DFT results

## VAlAs₂I₂ (space group Cm)
PBE+D3(BJ) results
calculated bandgap energy: 0.0 eV

## Ga₂ZnSe₄ (space group Ama2), (001) biaxial strain, ε = +0.5%
HSE06@PBE results
calculated bandgap energy: 1.7 eV
expt.: unstrained Ga2ZnSe4 (phase not stated): band gap 2.2 eV (298 K, approximate; structure uncertain)

## alpha-NaS
HSE06 hybrid DFT results
calculated bandgap energy: 2.0 eV

## Al₂YN₃ (space group Cmc2₁), under uniaxial strain of -2% in the [010] direction
HSE06@PBE results
calculated bandgap energy: 3.5 eV

## InGa3Al2N6 (space group Cm), +2% biaxial strain in the (001) plane
DFT (PBEsol) results
calculated bandgap energy: 1.5 eV

## SnCdO₃ (space group R3m)
HSE06 hybrid DFT results
calculated bandgap energy: 1.0 eV
expt.: SnCdO3 (perovskite): band gap 3.0 eV

## SnSi3O8 (space group C2)
DFT (PBEsol) results
calculated bandgap energy: 3.4 eV

## Au₅HBr₄ (space group I4/mmm)
HSE03 results
calculated bandgap energy: 0.5 eV

## Si₂CGe (space group P3m1), (101̄0) biaxial strain, ε = +2%
DFT-LDA results
calculated bandgap energy: 0.0 eV

## rhombohedral InSe
optB86b-vdW results
calculated bandgap energy: 0.2 eV
expt.: band gap 1.26 eV (γ, single crystal, 300 K, direct)

## cubic GaP
PBEsol0 results
calculated bandgap energy: 2.8 eV
expt.: band gap 2.27 eV

## ZrSiO₄ (space group P2₁/c)
DFT-LDA results
calculated bandgap energy: 2.5 eV
expt.: ZrSiO4 (amorphous): band gap 6.0 eV

## InAg (space group Pm)
r2SCAN meta-GGA results
calculated bandgap energy: 0.0 eV

## TaO2 (space group P42/mnm), on the lattice of HfO2
r2SCAN meta-GGA results
calculated bandgap energy: 0.0 eV
expt.: TaO2 (P42/mnm): band gap 0.3 eV (film, spectroscopic ellipsometry)

## Ti₂BiKO₆ (space group P4/mmm), at a pressure of 10 GPa
GW (G₀W₀@PBEsol) results
calculated bandgap energy: 3.5 eV
expt.: K0.5Bi0.5TiO3 (alloy, P4mm) at ambient pressure: optical gap 3.01 eV (ceramic, direct-gap Tauc plot, UV-visible Tauc plot)

## cubic perovskite CdCsF₃ (space group Pm3̄m), (001) biaxial strain, ε = -2%
HSE06@PBE results
calculated bandgap energy: 5.2 eV